First-principles data

Ca2MnV2O8·2H2O (space group P-1)
functional: HSE06
computed band gap: 3.51 eV

CuAlCl4 (space group P-42c)
functional: HSE06
computed band gap: 4.49 eV
measured: optical gap 4.39 eV (powder, diffuse reflectance)

BaPbF4 (space group P4/mmm)
functional: HSE06
computed band gap: 5.31 eV

Fr₃Pt₂O₄ (space group Cmcm)
functional: HSE06
computed band gap: 1.03 eV

LiPaU₂S₄ (space group P2/m)
functional: HSE06
computed band gap: 0.00 eV

RbPbCu₂F₈ (space group I-4)
functional: HSE06
computed band gap: 0.10 eV

K₃La₃TiS₈ (space group R-3m)
functional: HSE06
computed band gap: 2.48 eV

Pr2SiO4(CN2) (space group P-1)
functional: GW (G0W0 from r2SCAN)
remark: 4f levels left out
computed band gap: 6.27 eV

YPtSb (space group F-43m)
functional: HSE06
computed band gap: 0.79 eV
measured: band gap 0.16 eV (high-temperature resistivity)

PuP2S6 (space group P42/m)
functional: HSE06
computed band gap: 1.32 eV

CeNb₂VO₈ (space group Cmmm)
functional: HSE06
computed band gap: 0.35 eV

Sc₄Cu₃Ag (space group P4/mmm)
functional: r2SCAN
computed band gap: 0.00 eV

SrInAlS₄ (space group Cmcm)
functional: HSE06
computed band gap: 2.59 eV

Sr2Au3InGa4 (space group P-4m2)
functional: r2SCAN
computed band gap: 0.00 eV

SrCaSeS (space group R3m)
functional: r2SCAN+rVV10
computed band gap: 2.56 eV

KNiAs (space group C2/m)
functional: HSE06
computed band gap: 0.00 eV